{"compound": "KTl intermetallic", "space_group": "P-6", "method": "r2SCAN meta-GGA", "density [g/cm³]": 4.78, "energy above competing phases [meV/atom]": 44, "cohesive energy [eV/atom]": 1.61, "states at Fermi level [per eV per atom]": 0.30}
{"compound": "Cu4Ga intermetallic", "space_group": "I4/m", "method": "r2SCAN meta-GGA", "shear modulus [GPa]": 38, "Young's modulus [GPa]": 106}
{"compound": "NO", "space_group": "Cmcm", "method": "r2SCAN+D4", "energy of formation [eV/atom]": 0.3}
{"compound": "LiMn6In2Sn4 intermetallic", "space_group": "Amm2", "method": "r2SCAN meta-GGA", "net moment [μB/atom]": 0.0}
{"compound": "MnOsF7 (manganese osmium fluoride)", "space_group": "P3m1", "method": "r2SCAN with spin-orbit coupling, self-consistent", "self-consistent anisotropy constant K in r2SCAN [MJ/m³]": 15.88, "self-consistent anisotropy energy per magnetic atom in r2SCAN [meV]": 7.260}
{"compound": "Ho2S3 (holmium sulfide)", "space_group": "R-3c", "method": "GGA-PBEsol", "energy to lift an f electron into the empty bands, in the Hubbard-I limit [eV]": 6.2}
{"compound": "HfCo3Si2 (hafnium cobalt silicide)", "space_group": "P6/mmm", "method": "r2SCAN meta-GGA", "net moment [μB/atom]": 0.0}
{"compound": "LuNi2Ge2 (lutetium nickel germanide)", "space_group": "I4/mmm", "method": "GGA-PBE", "energy of formation [eV/atom]": -0.6}
{"compound": "TlInI2 (thallium indium iodide)", "space_group": "R-3m", "method": "r2SCAN+rVV10", "density [g/cm³]": 5.74, "energy above competing phases [meV/atom]": 42, "cohesive energy [eV/atom]": 2.56}
{"compound": "Na5TlS4 (sodium thallium sulfide)", "space_group": "P2_12_12", "method": "HSE06 hybrid DFT", "calculated least direct gap [eV]": 2.37}
{"compound": "LaAlGe (lanthanum aluminum germanide)", "space_group": "P4_2mc", "method": "r2SCAN meta-GGA", "calculated band gap [eV]": 0.0, "measured": "LaAlGe (I41md): band gap 0 eV (a metal, no gap)"}
{"compound": "Rb2Te", "space_group": "I4/mmm", "method": "GGA-PBE", "density [g/cm³]": 3.73, "energy above competing phases [meV/atom]": 126, "cohesive energy [eV/atom]": 2.21, "measured": "Rb2Te (phase not stated): density 3.62 g/cm³ (pycnometric)"}
{"compound": "Ba2CoTiO6 (barium cobalt titanium oxide)", "space_group": "P-3m1", "method": "r2SCAN+U", "volume [Å³/atom]": 14}
{"compound": "Pt3Au2Ga6Al4 intermetallic", "space_group": "R-3m", "method": "r2SCAN meta-GGA", "energy above competing phases [meV/atom]": 12, "cohesive energy [eV/atom]": 4.29, "states at Fermi level [per eV per atom]": 0.33}
{"compound": "baddeleyite-type LuOF", "method": "r2SCAN+D4", "density [g/cm³]": 8.79, "energy above competing phases [meV/atom]": -19}
{"compound": "Cs2GeI4", "space_group": "Fmm2", "method": "HSE06 hybrid DFT", "calculated band gap [eV]": 1.5}
{"compound": "LiAuF2 (lithium gold fluoride)", "space_group": "R-3m", "method": "HSE06 hybrid DFT", "calculated band gap [eV]": 2.2}
{"compound": "LuPtI (lutetium platinum iodide)", "space_group": "R-3m", "method": "r2SCAN+D4", "density [g/cm³]": 9.72, "energy above competing phases [meV/atom]": 196}
{"compound": "YNb3O6", "space_group": "P6322", "method": "GGA-PBE", "energy of formation [eV/atom]": -2.7}
{"compound": "Al3BO6", "space_group": "Pmn21", "method": "r2SCAN meta-GGA", "calculated band gap [eV]": 6.6}
{"compound": "He2MoS2", "space_group": "P3m1", "method": "GW (G₀W₀@r2SCAN)", "calculated band gap [eV]": 2.4}
{"compound": "LaNiGa2 intermetallic", "space_group": "Cmmm", "method": "r2SCAN meta-GGA", "volume [Å³/atom]": 20}
{"compound": "CaHgF4 (calcium mercury fluoride)", "space_group": "P4/mmm", "method": "r2SCAN meta-GGA", "net moment [μB/atom]": 0.0}
{"compound": "CsCl-type ZnMn", "method": "r2SCAN meta-GGA", "gain of a non-collinear order over the lowest collinear one [meV per magnetic atom]": 65.4, "gain of a non-collinear order with the crystal held [meV per magnetic atom]": 58.8, "gain of a non-coplanar order over the lowest flat or collinear one [meV per magnetic atom]": 0.0, "gain of the lowest order found, collinear or not, over the try's own [meV per magnetic atom]": 65.4, "angle between the nearest spins that lie on no one line [°]": 104, "net moment per magnetic atom with spins free to turn [μB]": 2.29}